First-principles data

In4NAs3 in P3m1, no. 156 (uniaxial [0001] strain of +2%) was studied in PBEsol, where its density of states within about 0.2 eV of the Fermi level equals 0.120 states/eV per atom, its energy relative to the unstrained cell equals 2.987 meV/atom and its uniaxial stress, positive in tension equals 1.886 GPa.
In experiments on unstrained URhAl (P-62m), the saturation moment per atom is 0.35 μB (single crystal, 2 K, SQUID magnetometry). Within r2SCAN, URhAl intermetallic in P-62m, no. 189 (uniaxial [0001] strain of +2.25%) is found to have a net moment of 0.7 μB per atom.